DFT results

Formula	Space group	System	Method	Theoretical lowest direct bandgap [eV]	experiment
Na2Sc2S3Te	C2	constrained to the Na2Al2S3Te lattice	HSE	3.419	-
BiNbO4	Cmc21	+1% biaxial strain in the (001) plane	AM05	2.703	unstrained BiNbO4 (P-1): band gap 3.36 eV (powder, diffuse reflectance)
BaCF	C2/m	+2.4% biaxial strain in the (001) plane	BEEF-vdW	3.468	-
BCl3	P6_3/m	-	LDA (VWN)	4.748	-
Ca4SrO5	I4/m	-	evGW0@r2SCAN	6.140	-
Sr2K2AsPO8	Amm2	on the lattice of Sr2Ag2AsPO8	HSE	6.173	-
NaLi3Te2	P-4m2	-	rMGGAC	3.493	-
Y3InS6	R3	-	GGA-PBEsol	2.057	-
2H-WS2	P63/mmc	-	HSE	2.243	smallest direct gap 2.0 eV (300 K, A exciton transition energy, exciton binding not added)
KSrRhF6	P312	+1.5% (11-20) biaxial strain	DFT-LDA	1.857	-
Ga3AlP4	Pmm2	-	HSE	2.319	-
Ge2BiSbSe5	Cm	+0.5% strain applied along the [100] axis	evGW@r2SCAN	0.486	-